Simulation summary

AM05 run on Ta2SiGe3 (space group C2) (remark: doubtful: it includes the strain energy of another functional's geometry) finished: energy of formation = -0.3 eV/atom
HSE06 run on epsilon-Ti2N (space group P42/mnm), -3% uniaxial strain along [001] finished: calculated band gap = 0.0 eV
HSE06 run on Ba2 Bi2 Zn1 (space group Ibam, #72), uniaxially strained by +2.4% along [010] finished: longest distance from Ba to its first shell of neighbours = 3.743 Å, mean transverse strain = -0.408 %
GW (G0W0@r2SCAN) run on Al2 Ga2 Mg1 O8 Zn1 (space group Imm2, #44), (001) in-plane biaxial strain of -0.5% finished: calculated band gap = 6.1 eV
PET-MAD-S 1.6 (machine-learned potential) run on Ge3 Pb10 Sn1 (space group R3m, #160) finished: volume = 37 Å³/atom
r2SCAN+SOC run on ditungsten boride (W2B) (space group I4/mcm, #140), external pressure of 6 GPa finished: volume = 12 Å³/atom; vs observed: W2B (I4/mcm) at ambient pressure: volume 12.26 Å³/atom (diffraction)
HSE06 run on tetragonal silicon disulfide, external pressure of 3 GPa finished: mean electron mass = 0.44 m_e
WC run on Na2TcF6 (space group P-3m1) finished: energy of formation = -2.4 eV/atom
r2SCAN run on Pd1 Se2 Ti6 (space group P-62m, #189) finished: energy of formation = -0.7 eV/atom
PBEsol run on TiNiSi-type MnCoSi, uniaxially strained by -1% along [010] finished: calculated band gap = 0.0 eV
r2SCAN run on As3 B7 Sb4 (space group R3, #146), (0001) in-plane biaxial strain of -3.6% (remark: doubtful: two programs disagree under PBEsol) finished: energy relative to the unstrained cell = 44.60 meV/atom
HSE06 run on Bi1 Sb1 Ti2 Zr2 (space group I4mm, #107) (remark: without LO-TO splitting) finished: top optical phonon = 293 cm-1